We ran HSE06 on ordered Cd0.5Zn0.5S0.5Se0.5 [P3m1] and found that its theoretical maximum bandgap in the neighbourhood of the Fermi energy is 2.426 eV and its theoretical occupied-unoccupied gap is 2.426 eV. Experiment gives Cd0.5Zn0.5S0.5Se0.5 (wurtzite, P63mc) a band gap of 2.45 eV (film, 300 K, optical transmission).